## tetragonal La2TiRuO6 [P4/mmm, no. 123], at p = 4 GPa
DFT (r2SCAN) results
volume: 12.1 Å³/atom

## tetragonal GaAlP2 [P-4m2, no. 115]
DFT (PBEsol) results
volume: 20.3 Å³/atom

## rhombohedral Hf2Ti3N5 [R-3m, no. 166], +2.4% [0001] uniaxial strain
DFT (PBEsol) results
volume: 10.2 Å³/atom

## cubic GaAlN2 [F-43m, no. 216]
DFT (PBE) results
volume: 11.2 Å³/atom

## NbSi3C2Ge2 [P3m1]
GFN1-xTB (tight binding) results
volume: 15.3 Å³/atom

## monoclinic As2I2F11 [C2, no. 5]
r²SCAN+D3(BJ) results
volume: 15.9 Å³/atom

## monoclinic Ti3SiO8 [C2/m, no. 12]
rigid-ion Morse (force field) results
volume: 9.9 Å³/atom

## tetragonal BaPbSn2O6 [P4/mmm, no. 123], +1% [001] uniaxial strain
DFT (r2SCAN) results
volume: 13.9 Å³/atom

## rhombohedral InGa3AlP5 [R3m, no. 160], biaxially strained by +1.5% in the (0001) plane
GFN1-xTB (tight binding) results
volume: 23.3 Å³/atom

## Ga2AlAs2Sb [I-4m2], +1% biaxial strain in the (001) plane
PET-MAD-S 1.6 (machine-learned potential) results
volume: 25.0 Å³/atom

## rhombohedral GST124 [R-3m, no. 166], biaxially strained by -1% in the (0001) plane
WC results
volume: 29.4 Å³/atom

## stannite CZTSe, -3% [001] uniaxial strain
DFT (LDA) results
volume: 22.0 Å³/atom
expt.: unstrained Cu2ZnSnSe4 (I-42m): volume 22.93 Å³/atom (diffraction)

## cubic NiTi2 [Fm-3m, no. 225]
TPSS results
volume: 16.2 Å³/atom
expt.: NiTi2 (Fd-3m): volume 14.94 Å³/atom (diffraction)

## rhombohedral NiRuAl5 [R3m, no. 160]
PET-OMat-S (machine-learned potential) results
volume: 14.7 Å³/atom

## GaAlO3 [R-3c]
SevenNet-l3i5 (machine-learned potential) results
volume: 9.5 Å³/atom

## α-quartz GeO2 [P3121], at 5 GPa
DFT (PBE) results
volume: 12.9 Å³/atom
expt.: GeO2 (P3221) at ambient pressure: volume 13.53 Å³/atom (diffraction)

## Fe6Zn2CSe [P4/mmm]
DFT (PBEsol) results
volume: 13.2 Å³/atom

## monoclinic Ni3Sn2Bi2 [C2/m, no. 12], biaxially strained by +3% in the (001) plane
WC results
volume: 19.9 Å³/atom

## orthorhombic HfSi2O6 [C222, no. 21]
DFT (PBEsol) results
volume: 17.0 Å³/atom

## L10 ZnPd
DFT (r2SCAN) results
volume: 14.0 Å³/atom
expt.: volume 14.06 Å³/atom (diffraction)

## antifluorite Mg2Sn [Fm-3m]
PET-OMat-S (machine-learned potential) results
volume: 26.3 Å³/atom
expt.: volume 25.73 Å³/atom (diffraction)

## Pb2TiSnO6 [P4mm], +2% biaxial strain in the (001) plane
MACE-MPA-0 (machine-learned potential) results
volume: 13.7 Å³/atom

## trigonal Ge2Au2Te5 [P-3m1, no. 164], P-3m1 ordered phase, 29% dissimilar pairs
rVV10 results
volume: 27.2 Å³/atom

## monoclinic rubidium tellurite [C2/m, no. 12], biaxially strained by +2% in the (010) plane
PET-OMAD-S (machine-learned potential) results
volume: 24.0 Å³/atom
expt.: unstrained Rb2TeO3 (C2/m): volume 22.73 Å³/atom (diffraction)

## trigonal GaAlAs2 [P3m1, no. 156]
CHGNet 0.3.0 (machine-learned potential) results
volume: 23.7 Å³/atom

## hexagonal Pd2PtNiGe2 [P-6m2, no. 187]
DFT (PBEsol) results
volume: 14.1 Å³/atom

## cubic iridium dioxide [Pa-3, no. 205]
DFT (r2SCAN) results
volume: 9.7 Å³/atom
expt.: IrO2 (P42/mnm): volume 10.68 Å³/atom (diffraction)

## monoclinic Nb6C5
DFT (PBE) results
volume: 12.2 Å³/atom
expt.: volume 12.00 Å³/atom (diffraction)

## monoclinic Ga3PAs2 [Cm, no. 8], Cm ordered phase, 44% dissimilar pairs
GFN1-xTB (tight binding) results
volume: 23.4 Å³/atom

## hexagonal LuAP [P6_3/mmc, no. 194], biaxially strained by -1.5% in the (10-10) plane
DFT (r2SCAN) results
volume: 11.2 Å³/atom

## vanadium aluminum carbide MAX phase, at p = 3 GPa
DFT (PBE) results
volume: 11.9 Å³/atom

## Cu2CdSnO4 [P4mm]
MACE-MPA-0 (machine-learned potential) results
volume: 15.4 Å³/atom